formula  space group  case  measured  theory  remark  result
SrAl2O4  P21  -  -  DFT-r2SCAN  signs depend on the cell's orientation  ionic contribution to the electro-optic coefficient r$_{22}$ 1.05 pm/V; ionic contribution to the electro-optic coefficient r$_{32}$ 0.48 pm/V; ionic contribution to the electro-optic coefficient r$_{52}$ -0.36 pm/V; ionic contribution to the electro-optic coefficient r$_{12}$ 0.39 pm/V; ionic contribution to the electro-optic coefficient r$_{61}$ -0.29 pm/V; ionic contribution to the electro-optic coefficient r$_{43}$ 0.01 pm/V
monoclinic MnSbSe$_4$  P2/m, monoclinic  evaluated at temperature T = 600 K  -  r²SCAN+rVV10  -  median group velocity v$_g$ of the heat carriers in the direction of maximum thermal conductivity 1.8 km/s; median relaxation time τ of the heat carriers in the direction of maximum thermal conductivity 6.1 ps
distorted inverse spinel lithium copper vanadate  -  -  -  r²SCAN and HSE06  -  ε$_∞$ 4.23; ionic dielectric constant ε$_{ion}$ 7.53; refr. index 2.06; birefringence Δn 0.214; reflectivity below the band gap 0.120; electronic polarizability α$_e$ 8.78 Å³ per formula unit
hexagonal W$_2$MoTe$_6$  P$\bar{6}$m2, hexagonal  -  -  r²SCAN and r²SCAN+rVV10  signs depend on the cell's orientation  clamped-ion electro-optic coefficient r$_{22}$ 0.29 pm/V
SbB3O6  C2  -  -  DFT-r2SCAN  -  band center of the strongest IR absorption 1389 1/cm; intensity of the strongest IR band 2718 km/mol; total IR intensity 10794 km/mol; ω$_{LO}$,max 1530 1/cm
monoclinic manganese selenite (MnSeO$_3$)  P2$_1$/c, monoclinic  -  -  r²SCAN+U and HSE06  -  ε$_∞$ 3.32; ionic dielectric constant ε$_{ion}$ 5.59; refr. index 1.82; birefringence Δn 0.058; reflectivity below the band gap 0.085; electronic polarizability α$_e$ 7.54 Å³ per formula unit
tetragonal BaAuTeF  P4/nmm, tetragonal  -  -  HSE06 + spin-orbit coupling  -  900 K conductivity-to-relaxation-time ratio (undoped) 0.0017 ×10¹⁸ per Ω m s
triclinic LaBN$_2$  P$\bar{1}$, triclinic  -  -  DFT-r2SCAN  -  electron polaron coupling constant α 2.43; binding energy of the electron polaron 148 meV; polaron-renormalized electron effective mass 3.1 m_0; dimensionless Fröhlich hole–phonon coupling constant 2.14; polaron binding energy for holes 129 meV; hole-polaron mass m$_{pol}$ 2.2 m_0
matlockite-type strontium fluorobromide  -  negative charge carriers (e⁻)  -  r²SCAN + spin-orbit coupling  -  maximum power factor per unit relaxation time (PF/τ) at 300 K 3.9 ×10¹⁰ W/(m K² s); maximum power factor per unit relaxation time (PF/τ) at 600 K 14 ×10¹⁰ W/(m K² s); maximum power factor per unit relaxation time (PF/τ) at 900 K 26 ×10¹⁰ W/(m K² s)
zinc-blende aluminum phosphide  -  P 2p photoelectron line, reference: CoP, in space group 62  -  DFT-r2SCAN  -  core-level-to-VBM binding energy difference 127.20 eV; core-level ΔE$_b$ -2.30 eV; initial-state contribution to the core-level shift -3.10 eV; core-level shift due to final-state effects 0.80 eV
tetragonal indium(III) sulfide (In$_2$S$_3$)  I4$_1$md, tetragonal  -  In2S3 (tetragonal defect spinel, I41/amd): highest zone-centre phonon 367 cm⁻¹ (Raman scattering)  r²SCAN+rVV10  without LO-TO splitting  highest phonon wavenumber at q = 0 (without LO–TO splitting) 359 1/cm
Mg6SeS5  C2/m  holes  -  r²SCAN + spin-orbit coupling  -  Seebeck coefficient α for a doping density of 1e+18/cm³ at 300 K 598 uV/K; Seebeck coefficient α for a doping density of 1e+19/cm³ at 300 K 402 uV/K; Seebeck coefficient α for a doping density of 1e+20/cm³ at 300 K 221 uV/K; Seebeck coefficient α for a doping density of 1e+21/cm³ at 300 K 91 uV/K
orthorhombic Ti$_3$RuO$_8$  Immm, orthorhombic  -  -  DFT-r2SCAN  has imaginary modes  min. phonon freq. (imag. as negative) -92 1/cm
Ba2Fe3O8  P-1  at 300 K  -  r²SCAN+U  -  κ$_L$ along a in a single 100 nm grain 2.7 W/mK; lattice thermal conductivity κ$_L$ of an individual 100 nm crystallite along the b axis 2.8 W/mK; phonon thermal conductivity in the c direction inside one 100 nm grain 1.9 W/mK
YZn3N3  P63/mmc  at 300 K  -  DFT-r2SCAN  -  κ$_L$ 6.6 W/mK; isotope-pure lattice thermal conductivity (LTC) 6.8 W/mK; lattice thermal conductivity including grain-boundary scattering (100 nm grains) 5.1 W/mK; lattice component of thermal diffusivity 2.4 mm²/s; C$_V$ per unit volume 2.75 MJ/(m³ K); anharmonic phonon line width in % of frequency (heat-capacity-weighted average) 2.6
monoclinic silica (SiO$_2$)  P2$_1$/c, monoclinic  free holes  -  r²SCAN + spin-orbit coupling  -  Seebeck coefficient α for a doping density of 1e+18/cm³ at 900 K 817 uV/K; Seebeck coefficient α for a doping density of 1e+19/cm³ at 900 K 618 uV/K; Seebeck coefficient α for a doping density of 1e+20/cm³ at 900 K 421 uV/K; Seebeck coefficient α for a doping density of 1e+21/cm³ at 900 K 228 uV/K